DFT results

CrF6Sb [R-3], +3% shear, axes [1-100] and [0001]
functional: AM05+U
maximum local spin moment: 2.909 μB

CrRu2Pb intermetallic [R-3m], using the CrRu2Sn cell parameters
functional: HSE06 hybrid DFT
maximum local spin moment: 2.951 μB

Ag2CoSn intermetallic [P6_3/mmc]
functional: r2SCAN meta-GGA
remark: doubtful
maximum local spin moment: 1.532 μB

orthorhombic CuGeO3 [Pmma], (001) plane strained biaxially by +0.5%
functional: rVV10
remark: not the ground state
maximum local spin moment: 0.646 μB
energy difference ΔE with respect to the unstrained lattice: 0.310 meV atom⁻¹
half-trace of the in-plane stress tensor (compression negative): 0.801 GPa

TiMnRhSn [F-43m], on the lattice of TiMnRhGe
functional: r2SCAN meta-GGA
maximum local spin moment: 0.000 μB

F6InSbV [P3]
functional: DFT-LDA
maximum local spin moment: 2.978 μB

MnPtBr6 (manganese platinum bromide) [R-3]
functional: r²SCAN+rVV10
maximum local spin moment: 4.480 μB

BaSr2FeO5 (barium strontium iron oxide) [Immm]
functional: PBEsol+SOC
remark: doubtful: the k-mesh, or the interpolation on it, may be too coarse
maximum local spin moment: 2.368 μB

LiFeZr2O6 (lithium iron zirconium oxide) [R3]
functional: r2SCAN meta-GGA
maximum local spin moment: 4.063 μB

1T-VSe2 [P-3m1], +2% uniaxial strain along [0001], other dimensions held
functional: HSE12s
maximum local spin moment: 1.796 μB

CoCu2Se4Si [I-42m]
functional: r2SCAN meta-GGA
maximum local spin moment: 2.175 μB

NbCo5 [F-43m], at 6 GPa
functional: HSE06 hybrid DFT
maximum local spin moment: 2.003 μB

Ba2LaRuO6 [R-3], -0.75% biaxial strain in the (0001) plane
functional: HSE06 hybrid DFT
remark: not the ground state
maximum local spin moment: 1.882 μB
energy difference ΔE with respect to the unstrained lattice: 0.999 meV atom⁻¹
half-trace of the in-plane stress tensor (compression negative): -1.354 GPa
experiment: unstrained Ba2LaRuO6 (P-1): ordered moment = 1.96 μB (powder, for Ru, neutron diffraction)

VInF3 (vanadium indium fluoride) [Pm-3m]
functional: r2SCAN meta-GGA
maximum local spin moment: 2.413 μB

SrTiF5 [C2/c], at 3 GPa
functional: r2SCAN meta-GGA
maximum local spin moment: 0.751 μB

MnHfF6 (manganese hafnium fluoride) [R-3]
functional: WC
maximum local spin moment: 4.628 μB

BaMn2Bi2 intermetallic [I4/mmm], P = 1.5 GPa
functional: BEEF-vdW
maximum local spin moment: 3.915 μB
experiment: BaMn2Bi2 (ThCr2Si2-type, I4/mmm) at ambient pressure: ordered moment = 3.83 μB (single crystal, for Mn, 4 K, single-crystal neutron diffraction)

K2MoF5 [P4/mmm]
functional: r²SCAN+SOC
remark: not the ground state
maximum local spin moment: 2.549 μB
magnitude of the largest atomic orbital magnetic moment: 0.057 μB

CsAg2CeCl6 (cesium silver cerium chloride) [R3]
functional: HSE06 hybrid DFT
maximum local spin moment: 0.985 μB

Ba2ZrMnO6 [Fm-3m]
functional: PBEsol+U
remark: not the ground state
maximum local spin moment: 3.014 μB

HgMn5S2Te4 [P3m1], using the Cd5HgS2Te4 cell parameters
functional: HISS
maximum local spin moment: 4.765 μB

MnZn3Te4 (manganese zinc telluride) [P-42m], (110) plane strained biaxially by +0.8%
functional: r²SCAN+rVV10
maximum local spin moment: 4.519 μB

CaLa2VO6 (calcium lanthanum vanadium oxide) [R-3]
functional: r2SCAN meta-GGA
maximum local spin moment: 0.827 μB

Ba2VO4 (barium vanadium oxide) [I4/mmm]
functional: HSE06 hybrid DFT
maximum local spin moment: 0.843 μB

La2FeAlO6 [I4/m], +3% biaxial strain in the (001) plane
functional: DFT (PBEsol)
remark: not the ground state; doubtful: two programs disagree under PBEsol
maximum local spin moment: 3.840 μB
energy difference ΔE with respect to the unstrained lattice: 17.66 meV atom⁻¹

C2CuN2O2 [P-1]
functional: LDA+U
remark: not the ground state
maximum local spin moment: 0.675 μB

ZrMn2O6 (zirconium manganese oxide) [P-31m], P = 2.5 GPa
functional: DFT (PBEsol)
remark: not the ground state
maximum local spin moment: 2.482 μB

kusachiite (Bi2CuO4)
functional: HISS
remark: not the ground state
maximum local spin moment: 0.744 μB
experiment: ordered moment = 0.85 μB (for Cu, by neutron diffraction)

TaIrCoAl intermetallic [R3m]
functional: PBEsol+SOC
maximum local spin moment: 1.291 μB
magnitude of the largest atomic orbital magnetic moment: 0.058 μB

SrCu3O4 (strontium copper oxide) [Cmmm], [010] axis strained by -1.5%, remaining dimensions unchanged
functional: HSE06 hybrid DFT
remark: doubtful
maximum local spin moment: 0.648 μB

ZnCrF6 (zinc chromium fluoride) [R-3], [0001] axis strained by +2.4%, remaining dimensions unchanged
functional: HISS
maximum local spin moment: 1.732 μB
energy difference ΔE with respect to the unstrained lattice: 1.938 meV atom⁻¹
uniaxial stress (tension positive): 2.034 GPa

S2Se2SnV [P-3m1], (0001) plane strained biaxially by -2%
functional: HSE06+D3(BJ)
maximum local spin moment: 1.293 μB
energy difference ΔE with respect to the unstrained lattice: 8.609 meV atom⁻¹
half-trace of the in-plane stress tensor (compression negative): -3.424 GPa